[PBE+D3(BJ)] ordered Hf0.2Ti0.8S0.6Se1.4 (P3m1), +1.2% biaxial strain in the (0001) plane: atomic volume = 21 Å³ per atom
[PBEsol] wurtzite CdO: atomic volume = 16 Å³ per atom [lab value: CdO (Fm-3m): volume 12.95 Å³/atom (diffraction)]
[PBE] Y2Mn5Co12 (R-3m): atomic volume = 12 Å³ per atom
[rVV10] ordered GeS0.5Se0.5 (Pmc21): atomic volume = 24 Å³ per atom
[PET-MAD-S 1.6 (machine-learned potential)] Zr3NbMo2N6 (Cm), +0.5% biaxial strain in the (010) plane: atomic volume = 12 Å³ per atom
[PBE] BiAlO3 (R3m): atomic volume = 12 Å³ per atom
[MACE-MPA-0 (machine-learned potential)] Co4Hf4Si7 (I4/mmm), +1% uniaxial strain along [001]: atomic volume = 14 Å³ per atom
[PBE+D3(BJ)] CsCl-type CsBr: atomic volume = 40 Å³ per atom